Simulation summary

compound	space group	case	functional	volume [Å³ per atom]	experiment
Rh-Cu-Al compound RhCuAl4	I422	uniaxially strained by +2% along [001]	PET-OMAD-S (machine-learned potential)	15.0	-
LuSi2 (lutetium disilicide)	P6/mmm	biaxially strained by +1.5% in the (0001) plane	r²SCAN	18.4	unstrained LuSi2 (P6/mmm): volume 16.44 Å³/atom (diffraction)
scandium hafnium tantalum oxide ScHf2TaO8	I-4	-	MACE-MPA-0 (machine-learned potential)	11.2	-
CaAg2GeO4	I-42m	+2.4% uniaxial strain along [100]	GGA-PBEsol	15.1	-
AsI3 (arsenous iodide)	R-3	uniaxially strained by +0.8% along [1-100]	r²SCAN+D3(BJ)	38.8	unstrained AsI3 (R-3): volume 40.19 Å³/atom (diffraction)
Li-Ag-Al compound LiAg2Al	P4/mmm	-	BLYP	17.1	LiAg2Al (Fm-3m): volume 15.74 Å³/atom (diffraction)
platinum titanium silicide Pt6TiSi2	P-62m	-	GGA-PBEsol	14.8	-
double perovskite Ba2CoMoO6	-	-	GGA-PBE	13.4	volume 13.22 Å³/atom (diffraction)